First-principles data

Formula  Symmetry  Case  Method  Volume per atom [A^3/atom]  measured
AgAlS₂  #166  biaxially strained by -1% in the (0001) plane  PET-OMat-S (machine-learned potential)  20  unstrained AgAlS2 (P3m1): volume = 18.14 Å³/atom (diffraction)
GaSCl  #11  -  PET-OMat-S+D3(BJ) (machine-learned potential)  24  -
CaPt3Al2  P6/mmm  -  DFT (r2SCAN)  18  -
Ta₄NbMoC₃  #156  -  N12  13  -
MgTaCu₂  #123  -  DFT (PBEsol)  15  -
Ir₇Sn  #225  -  DFT (PBEsol)  15  -
TaWCN  #187  -  WC  11  -
BeS  P-3m1  -  r²SCAN+rVV10  16  -